Computed values

At the PET-OMat-S (machine-learned potential) level, PbSi4Ge5 [Cm, monoclinic] shows a G_Hill of 39.10 GPa and a modulus of elasticity (Hill average) of 96.63 GPa.
According to PET-OMat-S (machine-learned potential), ZrSiC2 [P63mc, hexagonal] has a G_Hill of 52.95 GPa, a modulus of elasticity (Hill average) of 142.4 GPa, a C11 of 249.1 GPa, a C12 of 97.73 GPa, a C13 of 90.39 GPa and a C33 of 325.9 GPa.
According to DFT (r2SCAN), RbH [Fm-3m, cubic] (fixed CsH cell) has a G_Hill of 6.02 GPa, a modulus of elasticity (Hill average) of 13.31 GPa, a C11 of 11.63 GPa, a C12 of 2.65 GPa and a C44 of 7.32 GPa.
According to rigid-ion Morse (force field), hexagonal GeO2 has a G_Hill of 21.46 GPa, a modulus of elasticity (Hill average) of 36.71 GPa, a C11 of 49.31 GPa, a C12 of -11.44 GPa, a C13 of -6.58 GPa and a C33 of 36.44 GPa. As measured, it has a C11 of 68.1 GPa (single crystal, Brillouin scattering), a C12 of 22 GPa (single crystal, Brillouin scattering), a C13 of 32 GPa (single crystal, Brillouin scattering) and a C33 of 118.8 GPa (single crystal, Brillouin scattering). As measured, GeO2 (amorphous) has a shear modulus of 18 GPa. As measured, GeO2 (amorphous, vitreous) has a Young's modulus of 43.3 GPa (298 K).
At the PET-OMat-S (machine-learned potential) level, PdCo2Si6 [P-3m1] shows a G_Hill of 46.02 GPa, a modulus of elasticity (Hill average) of 124.4 GPa, a C11 of 206.7 GPa, a C12 of 108.8 GPa, a C13 of 113.6 GPa and a C33 of 179.4 GPa.
According to rigid-ion Morse (force field), MgCoO2 [P3m1, trigonal] (remark: not the ground state) has a G_Hill of 31.43 GPa, a modulus of elasticity (Hill average) of 86.57 GPa, a C11 of 170.6 GPa, a C12 of 111.3 GPa, a C13 of 98.64 GPa and a C33 of 124.2 GPa.
According to PET-OMat-S (machine-learned potential), SnGeSe2 [Pm] has a G_Hill of 16.25 GPa, a modulus of elasticity (Hill average) of 41.94 GPa, a Hill-averaged Poisson ratio of 0.290, a longitudinal sound velocity vl (polycrystalline) of 3.175 km/s, a speed of sound (shear waves, polycrystal) of 1.726 km/s and a Debye temperature from elastic constants of 192.1 K.
At the Stillinger-Weber (force field) level, CdHgSSe [P3m1, trigonal] shows a G_Hill of 27.85 GPa, a modulus of elasticity (Hill average) of 72.23 GPa, a C11 of 99.73 GPa, a C12 of 42.64 GPa, a C13 of 36.96 GPa and a C33 of 101.1 GPa.
According to SevenNet-0 (machine-learned potential), S [P3121, trigonal] (remark: doubtful: it relaxed to a cell whose proportions differ from the given one's by over 8%) has a G_Hill of 1.78 GPa, a modulus of elasticity (Hill average) of 4.53 GPa, a C11 of 2.73 GPa, a C12 of 1.43 GPa, a C13 of 0.94 GPa and a C33 of 30.31 GPa. In the lab, S (Fddd) shows a Young's modulus of 19.5 GPa. In the lab, S (orthorhombic, Fddd) shows a shear modulus of 5.3 GPa (single crystal, 298 K, isotropic aggregate value).
At the PET-MAD-S 1.6 (machine-learned potential) level, B1 HfN (fixed ScN cell) shows a G_Hill of 139.3 GPa, a modulus of elasticity (Hill average) of 357.1 GPa, a C11 of 626.7 GPa, a C12 of 95.26 GPa, a C44 of 87.66 GPa and a Hill-averaged Poisson ratio of 0.281. When unstrained HfN (Fm-3m) is measured, the Young's modulus is 420 GPa (ceramic, 298 K, stoichiometric, porosity unknown) and the C44 is 150 GPa (295 K, neutron scattering). When unstrained HfN (cubic, Fm-3m) is measured, the Poisson's ratio is 0.25. When unstrained HfN (rock salt, Fm-3m) is measured, the shear modulus is 174 GPa, the C11 is 679 GPa and the C12 is 119 GPa.
At the PET-OMat-S (machine-learned potential) level, MgLuIn3Tl3 [P-4m2] shows a G_Hill of 10.87 GPa, a modulus of elasticity (Hill average) of 29.85 GPa, a C11 of 58.34 GPa, a C12 of 33.13 GPa, a C13 of 29.56 GPa and a C33 of 53.66 GPa.
According to PET-OMat-S (machine-learned potential), PdCo2Ni [Pmm2, orthorhombic] has a G_Hill of 75.82 GPa, a modulus of elasticity (Hill average) of 198.8 GPa, a Hill-averaged Poisson ratio of 0.311, a longitudinal sound velocity vl (polycrystalline) of 5.333 km/s, a speed of sound (shear waves, polycrystal) of 2.794 km/s and a Debye temperature from elastic constants of 405.3 K.
According to PET-OMAD-S (machine-learned potential), CdZn5S3Te3 [P3m1, trigonal] has a G_Hill of 23.26 GPa, a modulus of elasticity (Hill average) of 61.17 GPa, a C11 of 85.50 GPa, a C12 of 39.68 GPa, a C13 of 33.64 GPa and a C33 of 113.5 GPa.
According to PET-OMAD-S (machine-learned potential), NaLiLa2Se4 [P4/mmm] has a G_Hill of 19.32 GPa, a modulus of elasticity (Hill average) of 50.90 GPa, a C11 of 93.61 GPa, a C12 of 20.33 GPa, a C13 of 16.22 GPa and a C33 of 127.9 GPa.
At the PET-MAD-S 1.6 (machine-learned potential) level, AlAs [Fm-3m, cubic] (fixed AlP cell) shows a G_Hill of 70.86 GPa, a modulus of elasticity (Hill average) of 182.5 GPa, a C11 of 297.0 GPa, a C12 of 66.19 GPa and a C44 of 50.56 GPa. In the lab, unstrained AlAs (F-43m) shows a shear modulus of 44 GPa and a Young's modulus of 116 GPa.
According to PET-OMAD-S (machine-learned potential), ordered Sc0.5In0.5N [Cm, monoclinic] has a G_Hill of 109.2 GPa and a modulus of elasticity (Hill average) of 272.7 GPa.
According to SevenNet-l3i5 (machine-learned potential), In2Ga3AlP6 [P3m1, trigonal] has a G_Hill of 35.67 GPa, a modulus of elasticity (Hill average) of 90.01 GPa, a C11 of 111.8 GPa, a C12 of 36.75 GPa, a C13 of 33.98 GPa and a C33 of 134.4 GPa.
According to MACE-MPA-0 (machine-learned potential), Ba2NbTaO6 [P4/mmm, tetragonal] has a G_Hill of 74.58 GPa, a modulus of elasticity (Hill average) of 193.7 GPa, a C11 of 297.3 GPa, a C12 of 92.29 GPa, a C13 of 93.12 GPa and a C33 of 293.2 GPa.
According to SevenNet-0+D3(BJ) (machine-learned potential), Si2P2O [Cmc21, orthorhombic] has a G_Hill of 20.93 GPa, a modulus of elasticity (Hill average) of 52.84 GPa, a Hill-averaged Poisson ratio of 0.262, a longitudinal sound velocity vl (polycrystalline) of 5.056 km/s, a speed of sound (shear waves, polycrystal) of 2.870 km/s and a Debye temperature from elastic constants of 365.7 K.
At the MACE-MPA-0 (machine-learned potential) level, Ag2HgSnSe4 [I-42m, tetragonal] shows a G_Hill of 10.80 GPa, a modulus of elasticity (Hill average) of 29.74 GPa, a C11 of 47.81 GPa, a C12 of 37.29 GPa, a C13 of 36.19 GPa and a C33 of 48.10 GPa.
According to MACE-MPA-0+D3(BJ) (machine-learned potential), LuGa2AlO6 [R3] has a G_Hill of 81.41 GPa, a modulus of elasticity (Hill average) of 214.2 GPa, a C11 of 331.5 GPa, a C12 of 164.6 GPa, a C13 of 119.6 GPa and a C33 of 285.5 GPa.
According to DFT (PBE), MgSiN2 [P3m1] has a G_Hill of 82.14 GPa, a modulus of elasticity (Hill average) of 208.3 GPa, a C11 of 285.2 GPa, a C12 of 103.6 GPa and a C13 of 64.43 GPa. When MgSiN2 (Pna21) is measured, the shear modulus is 113 GPa (powder) and the Young's modulus is 281 GPa (ceramic).
According to GFN1-xTB (tight binding), InN [P-6m2] (remark: doubtful: the cell is unstable against strain in DFT) has a G_Hill of 22.24 GPa, a modulus of elasticity (Hill average) of 62.35 GPa and a Hill-averaged Poisson ratio of 0.402.
According to PET-OMAD-S (machine-learned potential), MnP-type PtSi has a G_Hill of 66.19 GPa and a modulus of elasticity (Hill average) of 177.8 GPa.
According to DFT (PBEsol), RuNiSi2 [P21] (remark: doubtful) has a G_Hill of 106.1 GPa, a modulus of elasticity (Hill average) of 276.3 GPa, a Hill-averaged Poisson ratio of 0.302, a longitudinal sound velocity vl (polycrystalline) of 7.063 km/s, a speed of sound (shear waves, polycrystal) of 3.763 km/s and a Debye temperature from elastic constants of 547.3 K.
At the DFT (PBE) level, YIn3N4 [Pm-3m, cubic] shows a G_Hill of 95.62 GPa, a modulus of elasticity (Hill average) of 237.3 GPa, a C11 of 255.5 GPa, a C12 of 101.4 GPa, a C44 of 110.5 GPa and a Hill-averaged Poisson ratio of 0.241.
According to MACE-MPA-0 (machine-learned potential), FeCuPdNi [Pmm2, orthorhombic] has a G_Hill of 70.57 GPa, a modulus of elasticity (Hill average) of 185.8 GPa, a Hill-averaged Poisson ratio of 0.317, a longitudinal sound velocity vl (polycrystalline) of 5.336 km/s, a speed of sound (shear waves, polycrystal) of 2.764 km/s and a Debye temperature from elastic constants of 393.9 K.
At the MACE-MPA-0 (machine-learned potential) level, ordered Ge0.5Si0.5O2 [Cmmm, orthorhombic] shows a G_Hill of 166.9 GPa, a modulus of elasticity (Hill average) of 408.4 GPa, a Hill-averaged Poisson ratio of 0.223, a longitudinal sound velocity vl (polycrystalline) of 9.548 km/s, a speed of sound (shear waves, polycrystal) of 5.700 km/s and a Debye temperature from elastic constants of 907.3 K.
At the PET-MAD-S 1.6+D3(BJ) (machine-learned potential) level, Ca2Mg4SbBi3 [Cm, monoclinic] shows a G_Hill of 24.92 GPa and a modulus of elasticity (Hill average) of 61.09 GPa.
At the MACE-MPA-0 (machine-learned potential) level, ordered ZnSe0.5Te0.5 [R3m, rhombohedral] shows a G_Hill of 22.08 GPa, a modulus of elasticity (Hill average) of 57.53 GPa, a C11 of 84.74 GPa, a C12 of 34.98 GPa, a C13 of 27.35 GPa and a C33 of 89.16 GPa.
According to PET-OMat-S (machine-learned potential), Li2TaSbO6 [R3, rhombohedral] has a G_Hill of 106.8 GPa, a modulus of elasticity (Hill average) of 255.8 GPa, a C11 of 257.9 GPa, a C12 of 45.01 GPa, a C13 of 96.79 GPa and a C33 of 286.1 GPa.
At the MACE-MPA-0 (machine-learned potential) level, RuMoGe2Si2 [Amm2] shows a G_Hill of 92.76 GPa and a modulus of elasticity (Hill average) of 232.8 GPa.